We ran r2SCAN+U on Li2CuFeRh4O9 (R3m) and found that its theoretical direct band gap is 0.63 eV. When Li2Al3AsS4 (I-4m2) is calculated with HSE, the theoretical direct band gap is 2.84 eV. We ran HSE on trigonal Sc4In2O9 (P-3c1) and found that its theoretical direct band gap is 5.43 eV. When monoclinic YMo2N5 (C2/c) is calculated with r2SCAN+rVV10, the theoretical direct band gap is 0.32 eV. We ran HSE on monoclinic KNiMoO4F (C2/c) and found that its theoretical direct band gap is 4.72 eV and its theoretical E_gap with SO coupling is 4.68 eV. We ran HSE on Na3BO3 (P21/c) and found that its theoretical direct band gap is 4.92 eV. Experimentally, BiFeO3 (R3c) has a density of 8.4 g/cm³. We ran HSE on rhombohedral BiFeO3 (R3c) and found that its theoretical direct band gap is 3.57 eV, its crystallographic density Dx is 8.28 g/cm3 and its decomposition energy (negative if stable) is 25 meV/atom. We ran r2SCAN+U on monoclinic CuTi2O5 (C2/c) and found that its theoretical direct band gap is 2.01 eV. When AlGeSe (P63mc) is calculated with HSE, the theoretical direct band gap is 1.42 eV and the theoretical E_gap with SO coupling is 1.06 eV. Experiment gives BeO (wurtzite, P63mc) a band gap of 10.5 eV (approximate value). When cubic BeO (Pa-3) is calculated with HSE, the theoretical direct band gap is 7.54 eV. We ran HSE on monoclinic BNO4 (P21/c) and found that its theoretical direct band gap is 3.78 eV. When trigonal BiPo2O5F (P3m1) is calculated with HSE, the theoretical direct band gap is 3.33 eV. When Cs4KS5 (Cm) is calculated with HSE, the theoretical direct band gap is 2.58 eV and the theoretical E_gap with SO coupling is 2.58 eV. Experiment gives MgSc2S4 (Fd-3m) a band gap of 3.0 eV (powder, 300 K, optical). We ran HSE on monoclinic MgSc2S4 (C2/m) and found that its theoretical direct band gap is 2.20 eV. When Mn6TeO12 (R-3) is calculated with HSE, the theoretical direct band gap is 2.18 eV. We ran r2SCAN+U+rVV10 on monoclinic ThCl4 (P21/c) (non-spin-polarized) and found that its theoretical direct band gap is 3.85 eV. When monoclinic NiN2O2F4 (C2/m) is calculated with HSE, the theoretical direct band gap is 2.55 eV. When monoclinic SnSiS3 (C2/m) is calculated with HSE, the theoretical direct band gap is 2.23 eV and the theoretical E_gap with SO coupling is 2.03 eV. When Cr6WO12 (R-3) is calculated with r²SCAN, the theoretical direct band gap is 0.65 eV. We ran HSE on triclinic LiBaLa5Mo2Tc3O18 (P1) and found that its theoretical direct band gap is 1.89 eV, its crystallographic density Dx is 6.99 g/cm3 and its decomposition energy (negative if stable) is 49 meV/atom. When Cu2W2O7 (C2/m) is calculated with HSE, the theoretical direct band gap is 1.80 eV, the theoretical E_gap with SO coupling is 1.69 eV, the crystallographic density Dx is 6.79 g/cm3 and the decomposition energy (negative if stable) is 14 meV/atom. When monoclinic BiTaCl8 (C2/c) is calculated with HSE, the theoretical direct band gap is 3.41 eV. As measured, ZnTe (sphalerite, F-43m) has a band gap of 2.25 eV (at Γ). As measured, ZnTe (zincblende, F-43m) has a band gap of 2.3 eV. When cubic ZnTe (Im-3) is calculated with HSE, the theoretical direct band gap is 2.10 eV and the theoretical E_gap with SO coupling is 1.91 eV. We ran r²SCAN on ScAlCO (P63mc) and found that its theoretical direct band gap is 2.67 eV. When orthorhombic Ca2ZrS4 (Pnma) is calculated with HSE, the theoretical direct band gap is 1.55 eV. When tetragonal CuPdO2 (I41/amd) is calculated with r2SCAN+U, the theoretical direct band gap is 0.15 eV. When Ba3Ir2O9 (R-3c) is calculated with HSE, the theoretical direct band gap is 2.35 eV. When tetragonal C6N4Se2Cl2 (P42/m) is calculated with HSE, the theoretical direct band gap is 1.07 eV. We ran HSEsol on double perovskite Cs2NaInBr6 and found that its theoretical direct band gap is 3.11 eV, its crystallographic density Dx is 4.34 g/cm3 and its decomposition energy (negative if stable) is 6 meV/atom. We ran r²SCAN on tetragonal BaSO4 (I41/amd) and found that its theoretical direct band gap is 6.63 eV. When orthorhombic Ag2SiO3 (P212121) is calculated with HSE, the theoretical direct band gap is 2.03 eV and the theoretical E_gap with SO coupling is 2.01 eV. When rhombohedral Rb6Sr6Lu6Ag2SnTe7O42 (R-3) is calculated with HSE, the theoretical direct band gap is 3.31 eV.